Calculated properties

Within HISS, BaLaNO (#29) is found to have a theoretical lowest direct bandgap of 2.494 eV.
Cu_Si in CsCl-type FeSi (1 in 16) was studied in OFR2 (remark: doubtful: it includes the strain energy of another functional's geometry), where its energy of substitution equals 0.93 eV.
Within DFT-PBEsol, MnCu3O4 (#69) (remark: doubtful) is found to have a volume of 10.8 Å³/atom.
K2In2I5Br (#1) was studied in PET-OMAD-S+D3(BJ) (machine-learned potential), where its bulk modulus K equals 17 GPa.
Sb substituting for Nb in ScNbO4 (Pnc2) (1 in 8) was studied in DFT-PBEsol, where its theoretical largest energy gap near the Fermi level equals 3.204 eV and its theoretical energy separation between the highest filled and lowest empty states equals 3.204 eV. Measurements on undoped ScNbO4 (monoclinic wolframite-type, P2/c) find a band gap of 4.8 eV (powder, UV-vis diffuse reflectance).
Neutral La_Ga (4-fold site) in La2Au4Ga3Si (#115) (30-atom cell, from the pure elements) was studied in DFT-HSE06 (remark: doubtful: it includes the strain energy of another functional's geometry), where its ΔEf equals 1.03 eV.
Within DFT-r2SCAN, an IrAl3(0001) slab (#194) (15.5 Å film) is found to have an average nearest-neighbour interatomic distance of 2.503 Å, an extent of the slab's atomic coordinates along the surface normal of 14.11 Å and a minimum atomic pair distance r_min of 2.466 Å.
Within PET-OMAD-S (machine-learned potential), an InAl3As3Sb(11-20) slab (#160) (6.3 Å film) is found to have a specific surface energy of 0.64 J m⁻².
D03 Fe3Co (#225) was studied in DFT (LDA), where its theoretical bandgap equals 0.00 eV.
As_S (site 3 of 7) in ZrSn3S7Se (#1) (1 in 14) was studied in r2SCAN+D3(BJ)-ATM, where its total spin moment per cell equals 1 μ_B and its max. atomic spin moment ms equals 0.422 μ_B.
The (100) surface of AgCd2AlO4 (I-42m) (10.1 Å film) was studied in DFT-HSE06, where its average nearest-neighbour interatomic distance equals 1.914 Å, its extent of the slab's atomic coordinates along the surface normal equals 9.444 Å and its minimum atomic pair distance r_min equals 1.728 Å.
Within DFT-PBEsol, Re_Zn in spinel ZnGa2O4 (1 in 4) is found to have an energy of substitution of 7.05 eV.
HfPtZn (#63) was studied in SG4 (remark: doubtful: it includes the strain energy of another functional's geometry), where its E_form equals -0.83 eV/atom.
Within PBEsol+SOC, a NaCl-type USb(110) slab (8.6 Å film) is found to have a total magnetic moment per atom of 1.15 μ_B/atom.
Within r2SCAN+rVV10, Pd substituting for Al (site 2 of 3) in Al4CO4 (Cmc21) (1 in 24) is found to have a total spin moment per cell of 1 μ_B and a max. atomic spin moment ms of 0.587 μ_B.
Within DFT-HSE06, a (10-10) film of Ca2Cu3 (about 11 Å thick, with Eu for the outermost Ca) is found to have a theoretical bandgap of 0.00 eV.
Within DFT-PBEsol, S_As in Al2PAs (#187) (1 in 9) (remark: doubtful) is found to have a density of states within about 0.4 eV of the Fermi energy of 0.145 states/eV per atom.
Within DFT-PBEsol, neutral Va_O (5-fold site) in Mg6AlO8 (#225) (60-atom cell, from the pure elements) is found to have a ΔEf of 0.47 eV.
a Hf2Zr3N4(10-11) slab (#164) (5.4 Å film) was studied in DFT-PBEsol, where its work function equals 3.43 eV.
BaSr2LaRuZnO8 (#38) was studied in DFT-r2SCAN, where its total magnetic moment per atom equals 0.21 μ_B/atom.
The (100) surface of SrScSb (P4/nmm) (9.0 Å film) was studied in MGGAC, where its electron affinity (EA) equals 3.39 eV.
Mn_Ta in TaP (#109) (10% Mn) was studied in DFT-r2SCAN (remark: doubtful: the moment doesn't fit the electron count, so bands are partly filled on this k-mesh), where its total spin moment per cell equals 2.311 μ_B and its max. atomic spin moment ms equals 3.334 μ_B.
Within DFT-r2SCAN, As_O in beta-BeO (1 in 16) is found to have a total spin moment per cell of 1 μ_B and a max. atomic spin moment ms of 0.262 μ_B.
rock-salt NbC (#225) was studied in optB88-vdW, where its density of states within about 0.4 eV of the Fermi energy equals 0.380 states/eV per atom.